Calculated properties

With LDA, we obtain for the (100) surface of Ca2HfO4 (Pbam) (14.2 Å film) an electron affinity of 3.50 eV. Calculations on a neutral O interstitial in Sr2BiNbO6 (R3) (30-atom cell) with r²SCAN yield a calculated gap between filled and empty levels of 0.737 eV. Calculations on Bi at the Sn position (BiSn) (site 1 of 2) in Ni15Sn4Sb (P4/mmm) (Bi doping level: 12.5%) with PBEsol (remark: doubtful: the average over energy may be far from the value at the Fermi level itself, and can even change the other way) yield a density of states within about 0.4 eV of the Fermi level of 0.627 states/eV per atom. Calculations on copper metasilicate (CuSiO3) (Pmma) with r2SCAN+rVV10 (remark: not the ground state) yield a lattice constant a of 8.567 Å, a lattice constant b of 2.831 Å and a lattice constant c of 4.620 Å. In experiments on it, a = 8.774, b = 2.833, c = 4.636 Å (orthorhombic, CuGeO3 type, powder, standard setting, X-ray diffraction, on the paper's own axes).